First-principles data

1. C10H4Bi2S2 (P21/c): rVV10 volume 14.4 Å³ per atom
2. rhombohedral bismuth selenide Bi4Se3 (R-3m): rev-vdW-DF2 volume 30.8 Å³ per atom
3. Pt7Cu (Fm-3m), at 5 GPa: r2SCAN volume 14.6 Å³ per atom [lab value: Pt7Cu (Fm-3m) at ambient pressure: volume = 14.77 Å³/atom (diffraction)]
4. hexagonal Mg7Tl intermetallic (P-6m2): MACE-MPA-0 (machine-learned potential) volume 23.1 Å³ per atom
5. triclinic C9H5N (P-1): r²SCAN+D3(BJ) volume 10.8 Å³ per atom [lab value: volume = 11.57 Å³/atom (173 K, diffraction)]
6. tetragonal uranium palladium silicide UPd2Si2 (I4/mmm): SevenNet-l3i5 (machine-learned potential) volume 17.1 Å³ per atom [lab value: volume = 17.67 Å³/atom (diffraction)]
7. trigonal TaMo2Si2C5 (P3m1): PET-OMAD-S (machine-learned potential) volume 11.9 Å³ per atom
8. orthorhombic tungsten iridium oxide WIrO4 (Cmmm), -0.5% biaxial strain in the (100) plane: LDA volume 10.6 Å³ per atom
9. orthorhombic Ti2Ru7 intermetallic (Fmmm), +1% uniaxial strain along [001]: HSE12s volume 14.3 Å³ per atom
10. scheelite-type scandium orthovanadate (I41/a): PET-OMAD-S+D3(BJ) (machine-learned potential) volume 10.1 Å³ per atom [lab value: ScVO4 (I41/amd): volume = 11.79 Å³/atom (296 K, diffraction)]
11. cubic rubidium tantalum telluride Rb3TaTe4 (I-43m): BEEF-vdW volume 45.6 Å³ per atom
12. RbMgCrCl6 (P312), no spin: PBEsol volume 27.3 Å³ per atom
13. triclinic C14H14N4O4 (P-1), at 0.5 GPa: r²SCAN+rVV10 volume 8.7 Å³ per atom [lab value: C14H14N4O4 (P-1) at ambient pressure: volume = 9.93 Å³/atom (298 K, diffraction)]
14. Sr2Pd3Sb4 (P-4m2): PET-OMat-S (machine-learned potential) volume 26.1 Å³ per atom
15. orthorhombic Cd2HgS2Te (Imm2): Stillinger-Weber (force field) volume 27.5 Å³ per atom
16. BaSe2S (P-421m): MACE-MPA-0 (machine-learned potential) volume 29.1 Å³ per atom
17. SrZrO3 (Cmcm), at 7.5 GPa: rigid-ion Morse (force field) volume 13.5 Å³ per atom [lab value: SrZrO3 (Pnma) at ambient pressure: volume = 13.79 Å³/atom (diffraction)]
18. Pd2CuSn (Fm-3m), at 4 GPa: OFR2 volume 14.8 Å³ per atom
19. D019 MoCo3, -3% uniaxial strain along [1-100]: PBEsol volume 10.9 Å³ per atom [lab value: unstrained MoCo3 (P63/mmc): volume = 11.69 Å³/atom (diffraction)]
20. orthorhombic barium copper silicide BaCu2Si (Pmmn): r2SCAN volume 21.1 Å³ per atom
21. PtMn8 (I4/mmm): PET-OMat-S (machine-learned potential) volume 12.5 Å³ per atom
22. trigonal GeSb4Se7 (P-3m1), +1% uniaxial strain along [1-100]: rev-vdW-DF2 volume 26.4 Å³ per atom
23. rhombohedral La4Zn3 intermetallic (R-3): r²SCAN+SOC volume 27.4 Å³ per atom
24. TiO2 (P6222), started as P6222: SevenNet-0+D3(BJ) (machine-learned potential) volume 19.8 Å³ per atom [lab value: TiO2 (P42/mnm): volume = 10.39 Å³/atom (300 K, diffraction)]